First-principles data

At the GGA-PBEsol level, the strontium magnesium lanthanum oxide SrMgLa₂O₅ in Immm shows an orientationally averaged effective hole mass (harmonic average) of 1.585 m_e, a Voigt–Reuss–Hill shear modulus of 40.74 GPa, a Young's modulus E in the Hill approximation of 109.3 GPa, a Poisson's ratio (Voigt–Reuss–Hill average) of 0.341 and a polycrystalline longitudinal sound velocity of 5.371 km s⁻¹.

At the r²SCAN level, AlGa₂B₂As₅ in Imm2 shows an orientationally averaged effective hole mass (harmonic average) of 0.202 m_e.

At the GGA-PBEsol level, Zn₃Sn₂Te₂O₃ in P1 shows an orientationally averaged effective hole mass (harmonic average) of 0.267 m_e, a Voigt–Reuss–Hill shear modulus of 18.22 GPa, a Young's modulus E in the Hill approximation of 48.53 GPa, a Poisson's ratio (Voigt–Reuss–Hill average) of 0.332 and a polycrystalline longitudinal sound velocity of 3.443 km s⁻¹.

According to optB88-vdW, UCdO4 in R-3m has an orientationally averaged effective hole mass (harmonic average) of 1.423 m_e.

At the r2SCAN+D3(BJ) level, 3R-WS₂ shows an orientationally averaged effective hole mass (harmonic average) of 0.640 m_e. As measured, WS2 (single layer, P63/mmc) has a hole mass of 0.4 m_e (monolayer, film, 110 K, ARPES).

At the r2SCAN+rVV10 level, Mg₆GeO₈ in Fm-3m (-0.8% (001) biaxial strain) (remark: doubtful) shows an orientationally averaged effective hole mass (harmonic average) of 1.577 m_e.

According to LAK, hexagonal La₂O₃ (+1% strain applied along the [11-20] axis) (remark: doubtful) has an orientationally averaged effective hole mass (harmonic average) of 2.137 m_e.

According to TM, the indium lead sulfide In₂PbS₅ in P1 (lattice fixed to that of In₂SnS₅) has an orientationally averaged effective hole mass (harmonic average) of 0.747 m_e.

According to r²SCAN, CaRb₂Se₂O₈ in R-3m (remark: doubtful) has an orientationally averaged effective hole mass (harmonic average) of 4.906 m_e.

According to PBEsol+U, MnLaSbO₆ in P312 (pressurized to 6 GPa) (remark: doubtful) has an orientationally averaged effective hole mass (harmonic average) of 3.267 m_e.

According to MS2, the lithium gallium hydride Li₃GaH₆ in C2/m has an orientationally averaged effective hole mass (harmonic average) of 0.458 m_e.

At the r²SCAN level, SrZrTeO6 in P312 (at 3 GPa) shows an orientationally averaged effective hole mass (harmonic average) of 5.555 m_e and a 50th-percentile optical transition energy of 9.835 eV.